{"compound": "monoclinic CuAlCl₂Br₂", "space_group": "No. 8", "system": "-1% uniaxial strain along [010]", "method": "DFT-LDA", "volume [Å³/atom]": 22}
{"compound": "monoclinic GeSi₂O₆", "space_group": "No. 5", "system": "+2% uniaxial strain along [001]", "method": "DFT (PBEsol)", "volume [Å³/atom]": 13}
{"compound": "hcp Mg", "method": "DFT-LDA", "volume [Å³/atom]": 22, "observed": "volume 23.24 Å³/atom (diffraction)"}
{"compound": "tetragonal SiSH₂", "space_group": "No. 123", "method": "PET-OMAD-S (machine-learned potential)", "volume [Å³/atom]": 12}
{"compound": "hexagonal TaSiC₂", "space_group": "No. 186", "system": "-2.25% uniaxial strain along [1-100]", "method": "DFT (PBEsol)", "volume [Å³/atom]": 12}
{"compound": "Ba3ZrHf2O9", "space_group": "P4/mmm", "method": "SevenNet-0 (machine-learned potential)", "volume [Å³/atom]": 15}
{"compound": "rhombohedral Nb₅CN₄", "space_group": "No. 166", "system": "at 6 GPa", "method": "DFT-LDA", "volume [Å³/atom]": 10}
{"compound": "B2 HfRu", "space_group": "No. 221", "method": "DFT (PBE)", "volume [Å³/atom]": 17, "observed": "volume 16.77 Å³/atom (diffraction)"}